Computed values

compound; space group; case; theory; remark; result; observed
HgZnSe2; P3m1; +1.6% biaxial strain in the (0001) plane; GGA-PBE; -; volume 27.6 Å^3/atom; -
Co4HfZrSi4; Cmmm; -; GGA-PBEsol; -; ΔEf -0.86 eV/atom; -
ordered W0.5Mo0.5; R-3m; -; PET-OMat-S (machine-learned potential); -; ΔEf -0.01 eV/atom; -
β-tin(IV) nitride; -; -0.75% uniaxial strain along [0001]; GGA-PBE; -; avg. transverse strain εT 0.197 %; -
MoOS; P4/nmm; -; DFT-LDA; -; volume 13.2 Å^3/atom; -
CrCl3; -; sheet, -1.5% biaxial strain in its plane; MS2; -; magnetization M 0.75 μB per atom; -
rock-salt lead(II) telluride; -; +2% biaxial strain in the (001) plane, other dimensions held; GGA-PBEsol; without LO-TO splitting; highest phonon wavenumber at q = 0 (without LO–TO splitting) 44 cm-1; unstrained PbTe (Fm-3m): highest zone-centre phonon = 31.69 cm⁻¹ (300 K, zone-centre TO phonon)
Cd2ZnTe3; Imm2; -3% biaxial strain in the (010) plane; PET-MAD-S 1.6 (machine-learned potential); -; min. optical phonon freq. at Γ (imag. as negative) 36.69 cm-1; -